{"formula": "orthorhombic Hf₄Cu₄Sn₂Si₂AsP₃", "sg": "No. 42", "xc": "HSE", "calculated band gap [eV]": 0.00}
{"formula": "monoclinic Al₃GaBP₅", "sg": "No. 8", "xc": "GGA-PBEsol", "calculated band gap [eV]": 0.87}
{"formula": "Ni7Zn3", "sg": "C2/m", "xc": "r²SCAN", "calculated band gap [eV]": 0.00}
{"formula": "HfTi2O", "sg": "Cmmm", "case": "(100) surface, 9.2 Å film", "xc": "HSE", "calculated band gap [eV]": 0.00}
{"formula": "chalcopyrite CuAlSe₂", "xc": "CAM-B3LYP", "calculated band gap [eV]": 5.01, "measured": "band gap = 2.67 eV (295 K)"}
{"formula": "tetragonal Ti₄MoC₄", "sg": "No. 87", "case": "(001) surface plane, 8.6 Å film", "xc": "HSEsol+SOC", "calculated band gap [eV]": 0.00}
{"formula": "Mg2Al2Se3Te2", "sg": "P-3m1", "case": "sheet, 1 layer", "xc": "HSE06+D3", "calculated band gap [eV]": 2.83}
{"formula": "RhNiAl2", "case": "(110) film, about 12 Å thick, with Ga for the outermost Al", "xc": "HSE", "calculated band gap [eV]": 0.00}